Compound & Symmetry & System & lab value & Method & Remark & Maximum zone-center phonon frequency (no LO-TO splitting) [cm-1] \\
\hline
rocksalt BaSe & Fm-3m & at a pressure of 1 GPa & BaSe (Fm-3m) at ambient pressure: highest zone-centre phonon 100 cm⁻¹ (infrared reflection TO mode) & DFT (PBE) & without LO-TO splitting & 107 \\
L12 TiPt3 & Pm-3m & ε_biax = +2.4% in the (001) plane & - & DFT (PBEsol) & without LO-TO splitting & 174 \\
ScTeCl & - & isolated sheet & - & PET-MAD-S 1.6 (machine-learned potential) & without LO-TO splitting & 300 \\
AuZn & Pm-3m & on the lattice of CuZn & - & PET-OMat-S (machine-learned potential) & without LO-TO splitting & 232 \\